rhombohedral Bi2Te3: calculated and measured properties

C11
- calculated, r2SCAN+D4: 67.2 GPa
- calculated, BEEF-vdW: 50.1 GPa
- calculated, r2SCAN+rVV10: 70.1 GPa
- calculated, r2SCAN: 60.1 GPa
- calculated, rVV10: 64.4 GPa
- calculated, LDA: 79.7 GPa
- calculated, r2SCAN+D3: 69.4 GPa
- calculated, optB88-vdW: 63.1 GPa
- calculated, PBE: 54.2 GPa
- calculated, HSEsol: 73.5 GPa
- calculated, PBEsol: 72.3 GPa
- calculated, r2SCAN0: 66.3 GPa
- calculated, revTPSS: 60.9 GPa
- calculated, PBE0: 60.4 GPa
- expt.: 68.47 GPa (single crystal, 300 K, sound velocity)
- expt.: 68.5 GPa (280 K, ultrasound)

Lattice constant c
- calculated, r2SCAN+D4: 31.71 Å
- calculated, LDA: 29.97 Å
- calculated, HSEsol: 30.96 Å
- calculated, PBE0: 32.78 Å
- calculated, revPBE+D3: 30.06 Å
- calculated, PBE: 32.37 Å
- calculated, rev-vdW-DF2: 31.16 Å
- calculated, r2SCAN: 32.44 Å
- calculated, revTPSS: 31.5 Å
- calculated, HSE06: 32.72 Å
- calculated, OFR2: 31.58 Å
- calculated, optB86b-vdW: 31.16 Å
- calculated, PBE+D3: 30.39 Å
- calculated, PBEsol: 30.42 Å
- expt.: 30.36 Å (trigonal, layered)

Band gap
- calculated, PBEsol: 0.23 eV
- calculated, PBE: 0.58 eV
- calculated, LDA: 0.34 eV
- calculated, LDA (VWN): 0.34 eV
- calculated, r2SCAN with spin-orbit coupling, on the r2SCAN+rVV10 structure: 0.07 eV
- calculated, HSE06: 0.86 eV
- calculated, r2SCAN-L: 0.94 eV
- calculated, vdW-DF-cx: 0.26 eV
- calculated, sX-LDA: 0.65 eV
- calculated, HSEsol: 0.00 eV
- calculated, HISS: 0.94 eV
- calculated, revTPSS: 0.53 eV
- calculated, RS-DDH: 0.64 eV
- calculated, G₀W₀@r2SCAN, on the r2SCAN+rVV10 structure: 0.88 eV
- expt.: 0.13 eV (trigonal)
- expt.: 0.17 eV (rhombohedral tetradymite)
- expt.: 0.15 eV (300 K)

C12
- calculated, r2SCAN+D3: 18.2 GPa
- calculated, OFR2: 16.8 GPa
- calculated, r2SCAN: 15.9 GPa
- calculated, PBE0: 16.5 GPa
- calculated, BEEF-vdW: 11.7 GPa
- calculated, vdW-DF-cx: 17.3 GPa
- calculated, r2SCAN+rVV10: 18.8 GPa
- calculated, revTPSS: 15.8 GPa
- calculated, PBE+D3: 17.9 GPa
- calculated, vdW-DF3-opt2: 17 GPa
- calculated, PBE: 13.7 GPa
- calculated, LDA: 20.6 GPa
- calculated, r2SCANh: 16.7 GPa
- calculated, PBEsol: 18.4 GPa
- expt.: 21.8 GPa (280 K, ultrasound)
- expt.: 21.77 GPa (single crystal, 300 K)

Young's modulus
- calculated, rev-vdW-DF2: 45.2 GPa
- calculated, BEEF-vdW: 22.5 GPa
- calculated, r2SCAN: 32 GPa
- calculated, r2SCANh: 31.3 GPa
- calculated, MS2: 30.4 GPa
- calculated, optB88-vdW: 41.8 GPa
- calculated, PBEsol: 53.3 GPa
- calculated, PBE: 25.2 GPa
- calculated, rVV10: 45.3 GPa
- calculated, PBE0: 26.1 GPa
- calculated, r2SCAN+D4: 42 GPa
- calculated, HSE06+D3: 65 GPa
- calculated, LDA: 61.7 GPa
- calculated, HSEsol: 45.9 GPa
- expt.: 32 GPa

Shear modulus
- calculated, OFR2: 15.1 GPa
- calculated, BEEF-vdW: 9.56 GPa
- calculated, vdW-DF3-opt2: 19.1 GPa
- calculated, PBE: 10.5 GPa
- calculated, PBE0: 10.4 GPa
- calculated, optB86b-vdW: 18.3 GPa
- calculated, PBEsol: 21.5 GPa
- calculated, HSEsol: 18.6 GPa
- calculated, r2SCAN: 13 GPa
- calculated, LDA: 24.7 GPa
- calculated, r2SCANh: 12.6 GPa
- calculated, vdW-DF-cx: 20.2 GPa
- calculated, r2SCAN+D4: 17 GPa
- calculated, LAK: 12.6 GPa
- expt.: 18 GPa (polycrystal, 300 K, resonant ultrasound)